Computed values

cubic perovskite strontium metasilicate, ε_[110] = +1.5%, uniaxial | r²SCAN | volume 10 Å³ per atom [lab value: unstrained SrSiO3 (C2/c): volume 14.92 Å³/atom (293 K, diffraction)]
ordered BaS0.5Te0.5 (#123) | HSE (remark: without LO-TO splitting) | highest zone-center phonon frequency 133 cm⁻¹
alpha-Bi2SeO5 (Aem2), +0.8% biaxial strain in the (100) plane | r2SCAN+D3(BJ) | energy relative to the unstrained cell 0.672 meV/atom | mean in-plane stress, positive in tension 0.824 GPa
CuZnYSi2 (#119) | MS2 | density of states within about 0.2 eV of the Fermi level 0.284 states/eV per atom
Rh3Ru (#187) | PBEsol+DMFT | largest lasting moment of a d shell in the paramagnet 0.149 μB | largest instantaneous moment of a d shell 1.609 μB | mass enhancement of the quasiparticles 1.215
Nb3Au (Pm-3n), +0.5% biaxial strain in the (110) plane | HSE | lowest optical phonon at the zone centre (negative if imaginary) 68.33 cm⁻¹
TiTaWC3 (#174) | RPA@PBEsol (remark: doubtful: it includes the strain energy of another functional's geometry) | formation energy -0.2 eV per atom
CaCs2Cl2I2 (#139), ε_[100] = -1.5%, uniaxial | r2SCAN+D3(BJ)-ATM+SOC | volume 40 Å³ per atom
NdCsO2 (#166), pressurized to 8 GPa | GGA-PBEsol | change in volume -8.274 %
ordered Mg0.4Cd0.2Zn0.4Se (#119) | GGA-PBEsol | elastic constant C13 46.78 GPa | elastic constant C33 71.73 GPa | elastic constant C44 24.92 GPa | Poisson's ratio (Hill average) 0.345 | longitudinal speed of sound in a polycrystal 4.178 km/s | transverse speed of sound in a polycrystal 2.033 km/s
Al3TaTi2 (#65) | r²SCAN (remark: without LO-TO splitting) | highest zone-center phonon frequency 326 cm⁻¹
ZrC2 (P6/mmm), on the lattice of ZrB2 | BEEF-vdW | density of states within about 0.2 eV of the Fermi level 0.332 states/eV per atom | mean Fermi velocity 7.906 10⁵ m/s
Ga3Co2Nb3 (#189) | r²SCAN | volume 15 Å³ per atom
ordered Mg0.2Zn0.8Se0.6Te0.4 (#160), ε_biax = -2% in the (0001) plane | PET-OMat-S (machine-learned potential) | energy relative to the unstrained cell 6.438 meV/atom | mean in-plane stress, positive in tension -1.968 GPa
AuAg3CsRbSb2 (#8) | HSE | volume 39 Å³ per atom
SnSi3 (Imm2), -0.8% uniaxial strain along [001] | GFN1-xTB (tight binding) | lowest optical phonon at the zone centre (negative if imaginary) 35.32 cm⁻¹